With r²SCAN, we obtain for SrTi₃Ag₅ in #11 a density of 7.30 g/cm³, an energy above competing phases of 137 meV/atom, a cohesive energy of 3.35 eV/atom and a states at Fermi level of 0.54 per eV per atom. With r2SCAN+rVV10, we obtain for CuCoIn₂Se₅ in #7 a net moment of 0.00 μB per atom. Calculations on LiSiB₆ in #64 with HSE06 yield a theoretical least direct gap of 2.90 eV. Calculations on Cu₅InTe₄ in #1 with r2SCAN+rVV10 yield an energy of formation of -0.14 eV per atom. With r²SCAN, we obtain for W₃Ge₂ in #123 a volume of 15.3 Å³ per atom. Calculations on FeIn₂Si in #129 with r²SCAN yield a net moment of 0.00 μB per atom. Calculations on AgTiF₆ in #83 with r2SCAN+rVV10 yield a volume of 15.6 Å³ per atom. When AgTiF6 (P-1) is measured, the volume is 14.10 Å³/atom (diffraction). With r²SCAN, we obtain for LaMoGa in Pnma a theoretical band gap of 0.00 eV.